When TiPdSi (space group P63mc) is calculated with DFT (r2SCAN), the electronic DOS in a window of about ±0.2 eV centered on the Fermi energy is 0.353 states/eV per atom, the Hill-averaged shear modulus GH is 69.56 GPa, the VRH-averaged elastic modulus E is 182.1 GPa, the E − E(Pnma) is 121.7 meV atom⁻¹, the VRH Poisson's ratio is 0.309 and the longitudinal sound speed in the polycrystalline material is 6.149 km/s. When TiSn2S2Te2Se2 (space group C2/m) is calculated with vdW-DF3-opt1, the electronic DOS in a window of about ±0.2 eV centered on the Fermi energy is 0.338 states/eV per atom. When manganese aluminium boride MAB phase (space group Cmmm) (biaxial ε∥ = +2.4%, (001) plane) is calculated with hybrid DFT (HSE06) (remark: doubtful: the run may have ended in a false, metastable or unconverged electronic or spin state), the electronic DOS in a window of about ±0.2 eV centered on the Fermi energy is 0.131 states/eV per atom, the spin polarization around the Fermi energy is 62.31 %, the maximum spin magnetic moment on a single atom is 0.639 Bohr magnetons, the E_strained − E_unstrained is 18.52 meV atom⁻¹ and the mean in-plane stress σ∥ (positive = tensile) is 13.39 GPa. Experiment gives unstrained Mn2AlB2 (Cmmm) an ordered moment of 0.71 μB (for Mn, at 1.6 K, by neutron diffraction). When face-centered cubic nickel (-1.5% [111] uniaxial strain) is calculated with OFR2, the electronic DOS in a window of about ±0.2 eV centered on the Fermi energy is 1.467 states/eV per atom, the average band velocity magnitude at EF is 3.050 10⁵ m/s, the spin polarization around the Fermi energy is -78.23 %, the maximum spin magnetic moment on a single atom is 0.671 Bohr magnetons, the E_strained − E_unstrained is 2.683 meV atom⁻¹ and the uniaxial normal stress (compression negative) is -5.567 GPa. In the lab, unstrained Ni (Fm-3m) shows an ordered moment of 0.62 μB (for Ni, neutron scattering). When ordered Ta1.5Nb1.5In (space group I4mm) is calculated with DFT (r2SCAN), the electronic DOS in a window of about ±0.2 eV centered on the Fermi energy is 0.548 states/eV per atom, the Hill-averaged shear modulus GH is 70.70 GPa, the VRH-averaged elastic modulus E is 184.7 GPa, the C11 is 286.8 GPa, the C12 is 97.28 GPa and the C13 is 117.8 GPa. We ran hybrid DFT (HSE06) on Mn6AlGe (space group P-6m2) (remark: not the ground state) and found that its electronic DOS in a window of about ±0.2 eV centered on the Fermi energy is 0.508 states/eV per atom, its spin polarization around the Fermi energy is -52.57 % and its maximum spin magnetic moment on a single atom is 4.281 Bohr magnetons. We ran DFT (PBEsol) on tistarite (dititanium trioxide) and found that its electronic DOS in a window of about ±0.2 eV centered on the Fermi energy is 0.558 states/eV per atom. When tetragonal YC2 (space group I4/mmm) is calculated with DFT (PBEsol), the electronic DOS in a window of about ±0.2 eV centered on the Fermi energy is 0.248 states/eV per atom and the average band velocity magnitude at EF is 9.517 10⁵ m/s. When Cu2SnGeS6 (space group R3) is calculated with MGGAC, the electronic DOS in a window of about ±0.2 eV centered on the Fermi energy is 0.629 states/eV per atom. We ran hybrid DFT (HSE06) on TiNi7 (space group P-6m2) (in the VNi7 lattice) (remark: doubtful) and found that its electronic DOS in a window of about ±0.2 eV centered on the Fermi energy is 0.319 states/eV per atom and its spin polarization around the Fermi energy is -28.68 %. When HgSiSe (space group P3m1) (under 1 GPa pressure) is calculated with DFT (r2SCAN), the electronic DOS in a window of about ±0.2 eV centered on the Fermi energy is 0.265 states/eV per atom and the average band velocity magnitude at EF is 7.267 10⁵ m/s. We ran r2SCAN+SOC on Sc2AuAl (space group P4/mmm) and found that its electronic DOS in a window of about ±0.2 eV centered on the Fermi energy is 0.581 states/eV per atom and its average band velocity magnitude at EF is 3.928 10⁵ m/s. When MoMn2AlB4 (space group Pmmm) is calculated with DFT (PBEsol), the electronic DOS in a window of about ±0.2 eV centered on the Fermi energy is 0.485 states/eV per atom, the spin polarization around the Fermi energy is 22.04 %, the Hill-averaged shear modulus GH is 158.6 GPa, the VRH-averaged elastic modulus E is 387.9 GPa, the maximum spin magnetic moment on a single atom is 1.099 Bohr magnetons and the VRH Poisson's ratio is 0.223. We ran hybrid DFT (HSE06) on GeWSSe3 (space group Pm) and found that its electronic DOS in a window of about ±0.2 eV centered on the Fermi energy is 0.178 states/eV per atom. When TiCuAl (space group Imma) is calculated with hybrid DFT (HSE06), the electronic DOS in a window of about ±0.2 eV centered on the Fermi energy is 0.359 states/eV per atom, the spin polarization around the Fermi energy is 12.18 % and the maximum spin magnetic moment on a single atom is 1.174 Bohr magnetons. We ran DFT (r2SCAN) on TiTaMn4 (space group F-43m) (remark: doubtful) and found that its electronic DOS in a window of about ±0.2 eV centered on the Fermi energy is 0.548 states/eV per atom, its spin polarization around the Fermi energy is 47.36 % and its maximum spin magnetic moment on a single atom is 1.885 Bohr magnetons. When V3GeN (space group Cmcm) (biaxial ε∥ = +1.2%, (001) plane) is calculated with DFT (PBEsol), the electronic DOS in a window of about ±0.2 eV centered on the Fermi energy is 0.776 states/eV per atom, the E_strained − E_unstrained is 2.938 meV atom⁻¹ and the mean in-plane stress σ∥ (positive = tensile) is 3.254 GPa. When FeSi-type ZrSb is calculated with LDA (VWN), the electronic DOS in a window of about ±0.2 eV centered on the Fermi energy is 0.420 states/eV per atom. When RuPt2Ni2Si5 (space group P4mm) is calculated with TM, the electronic DOS in a window of about ±0.2 eV centered on the Fermi energy is 0.366 states/eV per atom. We ran DFT (PBEsol) on PtIrCu2Al2 (space group Fmm2) and found that its electronic DOS in a window of about ±0.2 eV centered on the Fermi energy is 0.503 states/eV per atom. When Y2IrZn (space group P4/mmm) is calculated with r2SCAN-L, the electronic DOS in a window of about ±0.2 eV centered on the Fermi energy is 0.624 states/eV per atom. When V4Pd (space group Fmmm) (under 12 GPa pressure) is calculated with DFT (r2SCAN), the electronic DOS in a window of about ±0.2 eV centered on the Fermi energy is 1.108 states/eV per atom. We ran DFT-LDA on MnPd2PtNi4 (space group P4/mmm) and found that its electronic DOS in a window of about ±0.2 eV centered on the Fermi energy is 1.656 states/eV per atom, its spin polarization around the Fermi energy is -12.11 %, its maximum spin magnetic moment on a single atom is 3.126 Bohr magnetons, its MAE per atom (> 0 for easy axis) is 0.006 meV atom⁻¹, its uniaxial magnetocrystalline anisotropy constant Ku (positive for easy axis) is 0.075 MJ/m³ and its atomic orbital magnetic moment (most magnetic element) is 0.016 Bohr magnetons. We ran PBEsol+SOC on Ta3MnFe2 (space group P4/mmm) (remark: doubtful) and found that its electronic DOS in a window of about ±0.2 eV centered on the Fermi energy is 0.646 states/eV per atom and its maximum spin magnetic moment on a single atom is 1.073 Bohr magnetons.